DFT results

When rhombohedral ordered Zn0.5Cd0.5SnO3 (space group #146) (+1.2% uniaxial strain along [0001]) is calculated with PET-MAD-S 1.6+D3(BJ) (machine-learned potential), the volume is 12.1 Å³/atom.

When tetragonal TiTaNbIr9 (space group #99) is calculated with DFT (LDA), the theoretical band gap is 0.00 eV.

We ran DFT-HSE06 on monoclinic ordered GeS0.25Se0.25Te0.5 (space group #10) and found that its theoretical band gap is 0.50 eV.

We ran DFT (LDA) on tetragonal ordered In0.5Al0.5Sb (space group #115) and found that its bulk modulus is 51 GPa.

When monoclinic MgAl3B8 (space group #12) is calculated with DFT-r2SCAN, the energy relative to the Pmmm order is 3.996 meV/atom.

When Zn3MoN4 (space group P21) is calculated with DFT (LDA) (remark: doubtful: it includes the strain energy of another functional's geometry), the energy relative to the Pmn21 order is 152.6 meV/atom.

We ran DFT-PBEsol on tetragonal MgScS2I (space group #119) (on the lattice of MgScSe2I) and found that its mean distance to the nearest neighbour is 2.643 Å and its mean distance from the S site to its 3 nearest neighbours is 2.559 Å.

We ran DFT-r2SCAN on MgCd3Se4 (space group Amm2) (+1.5% uniaxial strain along [100]) and found that its volume is 28.4 Å³/atom.

We ran DFT-PBEsol on Ta2NbC3 (space group P-62m) and found that its density of states within about 0.2 eV of the Fermi level is 0.600 states/eV per atom.

We ran DFT-PBEsol on tetragonal TiRh (space group #123) (-3% biaxial strain in the (110) plane) and found that its density of states within about 0.2 eV of the Fermi level is 1.251 states/eV per atom and its mean Fermi velocity is 3.516 10⁵ m/s.

We ran DFT-PBE on WMoO6 (space group P21/m) (+1.5% uniaxial strain along [001]) and found that its longest distance from O to its first shell of neighbours is 1.915 Å and its mean transverse strain is -0.317 %.

When orthorhombic Au3TaSe2Te2 (space group #35) is calculated with HSE03, the theoretical smallest direct gap is 1.835 eV.

We ran PET-OMAD-S (machine-learned potential) on RuPt2Ni (space group P4/mmm) (-1.2% uniaxial strain along [110]) and found that its energy relative to the unstrained cell is 2.408 meV/atom and its uniaxial stress, positive in tension is -4.902 GPa.

When orthorhombic Mg3FeSi2O8 (space group #26) (+1.5% uniaxial strain along [010]) is calculated with DFT-PBEsol, the volume is 10.5 Å³/atom.

When monoclinic CdSnO3 (cadmium metastannate) (space group #12) is calculated with DFT (LDA) (remark: doubtful: it relaxed to a cell whose proportions differ from the given one's by over 8%), the energy of formation is -1.61 eV/atom.

When SnMoS4 (space group P-6m2) is calculated with rev-vdW-DF2 (remark: without LO-TO splitting), the top optical phonon is 419 cm-1.

In experiments on AlB2 (P6/mmm), the highest zone-centre phonon is 980 cm⁻¹ (hexagonal AlB2-type, Raman scattering). We ran MACE-MPA-0 (machine-learned potential) on hexagonal AlB2 (aluminium diboride) (space group #191) (remark: without LO-TO splitting) and found that its top optical phonon is 638 cm-1.

We ran PBE+U on orthorhombic EuNi7In6 (space group #72) and found that its lattice constant a is 8.114 Å, its lattice constant b is 9.389 Å and its lattice constant c is 12.58 Å.

We ran DFT-PBE on rhombohedral HfTaC2 (space group #166) and found that its theoretical band gap is 0.00 eV.

We ran PET-OMat-S (machine-learned potential) on CrFeCo4Ge2 (space group R-3m) (+1% biaxial strain in the (0001) plane) and found that its energy relative to the unstrained cell is 2.750 meV/atom and its mean in-plane stress, positive in tension is 3.671 GPa.

We ran WC on Sn2Si2Ge3C (space group Fmm2) and found that its density of states at the Fermi level is 0.016 states/eV per atom.

We ran DFT-PBE on Ba2ZrNbO6 (space group P4/mmm) and found that its density of states within about 0.2 eV of the Fermi level is 0.215 states/eV per atom.

When Al4TeSeS2 (space group P3m1) (+1.5% biaxial strain in the (0001) plane) is calculated with PBE+D3(BJ), the lattice constant a is 3.780 Å, the lattice constant c is 15.99 Å, the density is 3.176 g/cm³, the mean distance to the nearest neighbour is 2.453 Å, the shortest distance from Al to its first shell of neighbours is 2.379 Å and the longest distance from Al to its first shell of neighbours is 2.606 Å.

Measurements on Ag (Fm-3m) find a plasma energy of 9.1 eV (Drude, interband term separate), a plasma energy of 9 eV and a plasma energy of 8.81 eV. When 4H hexagonal metallic silver (started as P63/mmc) is calculated with DFT-PBE, the density of states within about 0.2 eV of the Fermi level is 0.278 states/eV per atom, the Drude plasma energy (mean over directions) is 8.825 eV, the Drude plasma energy (in the basal plane) is 8.834 eV, the Drude plasma energy (along c) is 8.807 eV, the resistivity times mean free path, ρλ (mean over directions) is 8.796 10⁻¹⁶ Ω m² and the resistivity times mean free path, ρλ (in the basal plane) is 8.638 10⁻¹⁶ Ω m².